{"formula": "ScInGaN3", "sg": "Imm2", "case": "+1.2% isotropic strain within the (001) plane", "xc": "B3LYP", "calculated bandgap energy [eV]": 2.67}
{"formula": "CuInSe2", "sg": "Pmn2_1", "xc": "PBE+D3(BJ)+U", "remark": "doubtful: it includes the strain energy of another functional's geometry", "energy relative to the ordered I-42d structure [meV per atom]": 52.38}
{"formula": "PtSiCSn", "sg": "R3m", "case": "at 16 GPa", "xc": "r²SCAN+rVV10", "volume per atom [Å³ per atom]": 13.9}
{"formula": "PtAgCu3", "sg": "Cm", "case": "+2.25% shear strain between [010] and [001]", "xc": "PET-OMat-S (machine-learned potential)", "elastic strain energy [meV per atom]": 1.179, "shear stress τ [GPa]": 1.205}
{"formula": "Ba2MgF6", "sg": "P-3m1", "xc": "HSE06@PBE", "calculated smallest valence-to-conduction band gap at the same k-point [eV]": 7.574}
{"formula": "D022 TiAl3", "sg": "I4/mmm", "case": "-0.8% uniaxial strain along [110]", "xc": "DFT (LDA)", "calculated bandgap energy [eV]": 0.00, "lab value": "unstrained TiAl3 (phase not stated): band gap 0 eV (metallic, no gap)"}
{"formula": "PbBi2TiO6", "sg": "R3", "xc": "DFT (r2SCAN)", "formation energy [eV/atom]": -1.87}
{"formula": "CoFeN2", "sg": "P-4m2", "xc": "PET-OMat-S (machine-learned potential)", "formation energy [eV/atom]": -0.10}
{"formula": "rocksalt TaC", "sg": "Fm-3m", "case": "+0.75% isotropic strain within the (110) plane", "xc": "PET-OMat-S (machine-learned potential)", "volume per atom [Å³ per atom]": 11.3, "lab value": "unstrained TaC (Fm-3m): volume 11.04 Å³/atom (diffraction)"}
{"formula": "ordered ZnSe0.5Te0.5", "sg": "R3m", "xc": "AM05", "lowest zone-centre optic mode frequency (negative when imaginary) [cm⁻¹]": 39.72}
{"formula": "MnPtTe2", "sg": "P-3m1", "case": "+1.5% strain applied along the [11-20] axis", "xc": "DFT-PBE", "average Poisson strain [%]": -0.581}
{"formula": "ZrNbCN", "sg": "P4/mmm", "case": "-1% strain applied along the [001] axis", "xc": "WC", "DOS near EF (about ±0.2 eV) [states/eV per atom]": 0.358, "mean Fermi speed [10⁵ m/s]": 7.871, "elastic strain energy [meV per atom]": 2.583, "σ (uniaxial, tension positive) [GPa]": -6.949}
{"formula": "tiemannite (HgSe)", "case": "+4.5% isotropic strain within the (001) plane", "xc": "DFT-PBEsol", "remark": "without LO-TO splitting", "highest Γ-point phonon frequency [cm⁻¹]": 123, "lab value": "unstrained HgSe (F-43m): highest zone-centre phonon 132 cm⁻¹ (far-infrared reflectivity)"}
{"formula": "YPdInO4", "sg": "I4mm", "xc": "MACE-MPA-0 (machine-learned potential)", "remark": "without LO-TO splitting", "highest Γ-point phonon frequency [cm⁻¹]": 651}
{"formula": "WSnS2Se2", "sg": "Cm", "xc": "PBE+D3(BJ)", "D_calc [g/cm³]": 6.671, "⟨dNN⟩ [Å]": 2.478, "a [Å]": 11.92, "length of lattice vector b [Å]": 3.432, "c lattice constant [Å]": 6.508, "β (conventional cell) [°]": 101.2}
{"formula": "hcp Re", "sg": "P6_3/mmc", "case": "under an applied pressure of 5 GPa", "xc": "DFT (r2SCAN)", "relative change in volume ΔV/V0 [%]": -1.211}
{"formula": "ZrNbW2N4", "sg": "Pmm2", "case": "-1% isotropic strain within the (001) plane", "xc": "DFT-PBE", "DOS near EF (about ±0.2 eV) [states/eV per atom]": 0.265}
{"formula": "As2SeTe2", "sg": "C2/m", "case": "on the lattice of Sb2SeTe2", "xc": "DFT (LDA)", "remark": "doubtful", "DOS near EF (about ±0.2 eV) [states/eV per atom]": 0.158}
{"formula": "ordered Hf0.5Zr0.5O2", "sg": "Pc", "case": "-1% isotropic strain within the (001) plane", "xc": "rVV10", "elastic strain energy [meV per atom]": 3.478, "direction-averaged in-plane stress σip (positive for tension) [GPa]": -4.425}
{"formula": "Ti3Nb2Al3", "sg": "P6_3/mcm", "xc": "PET-MAD-S 1.6 (machine-learned potential)", "remark": "without LO-TO splitting", "highest Γ-point phonon frequency [cm⁻¹]": 387}
{"formula": "C15 CaPd2", "case": "under an applied pressure of 1.5 GPa", "xc": "DFT (r2SCAN)", "volume per atom [Å³ per atom]": 18.7}
{"formula": "HfGeSi4N8", "sg": "Pm", "xc": "DFT-PBE", "formation energy [eV/atom]": -0.86}
{"formula": "Mg2MnSe3", "sg": "C2/m", "case": "+1% biaxial strain in the (100) plane", "xc": "PET-OMat-S (machine-learned potential)", "volume per atom [Å³ per atom]": 21.0}
{"formula": "GeSc2SeTe3", "sg": "Imm2", "xc": "DFT-PBE", "formation energy [eV/atom]": -0.97}